Simulation summary

trigonal NiS2 in #164 by vdW-DF3-opt1 -> V/N 14.8 Å^3/atom; vs experiment: NiS2 (Pa-3): volume = 15.24 Å³/atom (135 K, diffraction)
Ga2AlB2As5 in R3m by DFT-r2SCAN -> V/N 19.1 Å^3/atom